* ordered Al$_{0.75}$Ga$_{0.25}$P in P-43m, under biaxial strain of -0.8% in the (111) plane: r2SCAN+D4 theoretical smallest direct gap 1.882 eV
* titanium dioxide(B) in C2/m, at p = 6 GPa: DFT-PBE theoretical smallest direct gap 3.037 eV; vs observed: TiO2 (anatase, I41/amd) at ambient pressure: smallest direct gap = 3.5 eV
* Sn$_2$Ca$_2$SrBa in Pmn2$_1$, shear strain of +1.8% between the [001] and [100] directions: DFT-PBEsol theoretical smallest direct gap 0.290 eV
* cubic barium zirconate in Pm-3m, initial space group P4mm: GW (G0W0@PBE) theoretical smallest direct gap 4.789 eV; vs observed: smallest direct gap = 4.86 eV (cubic perovskite, UV-visible transmittance)
* Al$_3$InB$_2$N$_6$ in P3m1: HSE06@PBE theoretical smallest direct gap 2.072 eV
* ordered Si$_{0.5}$Sn$_{0.5}$ in P6$_3$mc: DFT-HSE06 theoretical smallest direct gap 0.658 eV
* Al$_2$InAs$_2$Sb in Imm2, cell parameters taken from GaAl$_2$As$_2$Sb: HSE06@PBE theoretical smallest direct gap 1.209 eV
* In3Al5Sb8 in P3m1: HSE06@PBE theoretical smallest direct gap 0.879 eV
* KLiTaNbO6 in R3: DFT-r2SCAN theoretical smallest direct gap 4.481 eV
* ordered Sn$_{0.75}$Si$_{0.25}$O$_2$ in Immm: HSE06@PBE theoretical smallest direct gap 3.341 eV
* Te2MoO9 in P-3m1: DFT-PBEsol theoretical smallest direct gap 0.670 eV
* GeSi2N4 in P21/m, +3% biaxial strain in the (001) plane: revPBE+D3(BJ) theoretical smallest direct gap 3.656 eV
* Al$_3$B$_5$N$_8$ in Imm2, at p = 1.5 GPa: DFT-r2SCAN theoretical smallest direct gap 2.186 eV
* chalcopyrite ZnSiAs2 in I-42d: DFT-r2SCAN theoretical smallest direct gap 1.410 eV; vs observed: smallest direct gap = 2.13 eV (300 K, A transition, electroreflectance)
* CdCaO$_2$ in P4/mmm, +3.6% (001) biaxial strain, out-of-plane dimension fixed: HSE06@PBE theoretical smallest direct gap 2.239 eV; vs observed: unstrained Cd0.5Ca0.5O (alloy, Fm-3m): optical gap = 2.83 eV
* SbBN$_2$ in C2/m: DFT (LDA) (remark: doubtful: the gap is so narrow that the bands may be crossed or inverted) theoretical smallest direct gap 0.784 eV
* Mg$_2$SrN$_2$ in P4mm: B3LYP theoretical smallest direct gap 2.855 eV
* HfCdSi$_2$O$_7$ in C2, under biaxial strain of -1.6% in the (100) plane: DFT-PBEsol theoretical smallest direct gap 3.852 eV
* La$_2$MgO$_4$ in I4/mmm: r2SCAN+D4 theoretical smallest direct gap 3.035 eV
* CoVSi in F-43m, +3% (001) biaxial strain, out-of-plane dimension fixed: HSEsol theoretical smallest direct gap 1.757 eV
* CaC2-I in I4/mmm: HSE06@PBE theoretical smallest direct gap 3.753 eV
* Al$_2$GaInO$_6$ in Cm, shear strain of +2.25% between the [001] and [010] directions: HSE06@PBE theoretical smallest direct gap 3.896 eV
* W3MoS8 in P-6m2, at 2 GPa: PBE+D3(BJ) theoretical smallest direct gap 1.539 eV; vs observed: Mo0.25W0.75S2 (alloy, P63/mmc): band gap = 2.27 eV (1 layer, 300 K, scanning tunnelling spectroscopy)
* ordered Ge$_{0.5}$Si$_{0.5}$O$_2$ in I-4, cell parameters taken from SnSiO$_4$: DFT-PBE theoretical smallest direct gap 4.339 eV